Calculated properties

Within G0W0 from r²SCAN, Ca3GeO (#62) (start: r²SCAN) is found to have a minimum over k of Ec(k) − Ev(k) in r2SCAN-based G0W0 of 0.97 eV and a minimum direct gap minus fundamental gap from G0W0 on top of r2SCAN of 0.00 eV. Measurements on Ca3GeO (Imma) find a band gap of 0.8 eV (powder, diffuse reflectance).